[HSE] GeMgP2 (space group I-42d, no. 122), Mn-on-Ge substitution, sublattice concentration 1/8 (remark: doubtful: it includes the strain energy of another functional's geometry): ΔE_sub = 1.47 eV
[GGA-PBEsol] ordered GeS0.375Te0.625 (space group Pm, no. 6), neutral Ge-on-Te antisite (site 1 of 5), supercell size: 32 atoms, reference: pure elements: E_f = 1.24 eV
[r2SCAN+rVV10] O6PbSc2Zr (space group R3, no. 146): calculated largest Eg near the Fermi energy = 3.597 eV, calculated HOMO-LUMO gap = 3.597 eV
[GAM] K2PdNiH6 (space group P-3m1), (11-20) surface, 11.2 Å film: calculated energy band gap = 0.00 eV
[GGA-PBEsol] (10-10)-oriented delta-Al3Pd2 surface, 7.3 Å slab: D(E) averaged from about 0.2 eV below to about 0.2 eV above EF = 0.346 states/eV per atom
[r²SCAN] Ni7Ru (space group Fm-3m, no. 225), Pd-on-Ru substitution, sublattice concentration 1/4: ΔE_sub = -0.28 eV
[GGA-PBEsol] Sb3SeZr5 (space group P63/mcm, no. 193), neutral Se self-interstitial, supercell size: 36 atoms, reference: pure elements: E_f = 3.06 eV
[r²SCAN] B2Ir5Mg2Zn (space group P4/mbm, no. 127), neutral B-on-Mg antisite, simulation box of 40 atoms: D(E) averaged from about 0.4 eV below to about 0.4 eV above EF = 0.316 states/eV per atom
[GGA-PBEsol] (001)-oriented CaO3Pb surface (space group Pnma, no. 62), 8.5 Å slab: surface energy per unit area = 1.00 J m⁻²
[HSE] AgGaHg2S4 (space group I-42m, no. 121): volume per atom = 23.9 A^3/atom
[GGA-PBEsol] Ag3Sn (space group P63/mmc), (10-10) surface, 10.3 Å film: surface energy per unit area = 0.80 J m⁻²
[HSE] C40 TiSi2 (space group P6222): heat of formation = -0.56 eV atom⁻¹ [lab value: TiSi2 (Fddd): formation enthalpy = -170.9 kJ/mol (powder, high-temperature calorimetry)]
[rVV10] HfS8TiZr2 (space group P3m1, no. 156), vanadium-on-Ti substitution, sublattice concentration 1/4: calculated HOMO-LUMO gap = 0.000 eV
[PET-MAD-S 1.6 (machine-learned potential)] AsBaHMg (space group P3m1, no. 156): volume per atom = 22.6 A^3/atom
[OFR2] Cl4HNa5 (space group C2/m, no. 12) (remark: doubtful: it includes the strain energy of another functional's geometry): heat of formation = -1.57 eV atom⁻¹
[WC] MgO4SiZn (space group Cm, no. 8) (remark: doubtful): directionally averaged hole effective mass (harmonic mean) = 3.344 m_e